First-principles data

Task: estimate the DFT (PBE) result for ScNi2Si2 in I4/mmm, No. 139.
Answer: cell parameter a 3.820 Å, c lattice constant 9.596 Å, mass per unit volume 5.181 g/cm3, mean NN distance 2.409 Å and shortest nearest-neighbor distance 2.276 Å
Experimentally, it has a = 3.806, c = 9.579 Å (tetragonal).

Q: What does DFT (PBEsol) give for a (111)-oriented GdPd3 surface in Pm-3m, No. 221 (9.4 Å film)?
A: The E_surf is 1.5 J m⁻².

Task: estimate the DFT (PBEsol) result for a (010)-oriented PtNiSi2 surface in Pmc21, No. 26 (5.8 Å film).
Answer: workfunction 4.8 eV

Q: What does DFT (PBEsol) give for AgPd2AuSn2 in P-3m1, No. 164?
A: The cell parameter a is 4.654 Å, the c lattice constant is 5.632 Å, the mass per unit volume is 11.87 g/cm3, the mean NN distance is 2.731 Å and the shortest nearest-neighbor distance is 2.688 Å.

Task: estimate the rev-vdW-DF2 result for a 2D sheet of YVS6 in Pm, No. 6 (2 layers).
Answer: mean NN distance 2.292 Å, out-of-plane distance between the outermost atoms 15.54 Å and mean layer spacing 9.211 Å

Task: estimate the DFT (PBEsol) result for a (100)-oriented C38-type MnAlGe surface (3.8 Å film).
Answer: magnetization M 1.0 μB/atom

Task: estimate the DFT (PBEsol) result for a sheet of PdNb2Se6.
Answer: workfunction 5.3 eV

Task: estimate the BLYP result for a 2D sheet of Ga6TeSe5 (remark: doubtful).
Answer: valence band maximum below the vacuum level 5.3 eV

Q: What does BLYP+SOC give for a (110)-oriented bcc W surface (8.9 Å film) (remark: doubtful: it includes the strain energy of another functional's geometry)?
A: The E_surf is 2.4 J m⁻².
Experimentally, W (Im-3m) has a mean surface energy of 2.9 J/m² (crystal-vapour).

Q: What does optB86b-vdW give for niobium substituting for tungsten (site 1 of 2) in TaW2Mo2C5 in P3m1, No. 156 (1 in 8) (remark: doubtful: it includes the strain energy of another functional's geometry)?
A: The substitution energy E_sub is 0.3 eV.

Task: estimate the rev-vdW-DF2 result for the (001) surface of MoGe2 in Pnma (17.1 Å film) (remark: doubtful: it includes the strain energy of another functional's geometry).
Answer: E_surf 2.4 J m⁻²

Q: What does optB86b-vdW give for a 2D sheet of epsilon-GaSe (4 layers)?
A: The valence band maximum below the vacuum level is 5.3 eV.
In the lab, GaSe (P-6m2) shows an ionisation energy of 5.4 eV (ultraviolet photoemission in ultrahigh vacuum).

Task: estimate the HSE06@PBE result for La3BiAl4O12 in Im-3m, No. 229.
Answer: calculated energy gap 5.7 eV

Q: What does DFT-LDA give for Cd4SSe3 in Pmm2, No. 25?
A: The volume is 26 Å³ per atom.

Task: estimate the DFT (PBEsol) result for a (11-20)-oriented Mg3ZnO4 surface in R-3m, No. 166 (6.0 Å film).
Answer: valence band maximum below the vacuum level 4.8 eV

Q: What does DFT (PBE) give for the (100) surface of MnP-type PdGe in Pnma (8.8 Å film)?
A: The workfunction is 4.5 eV.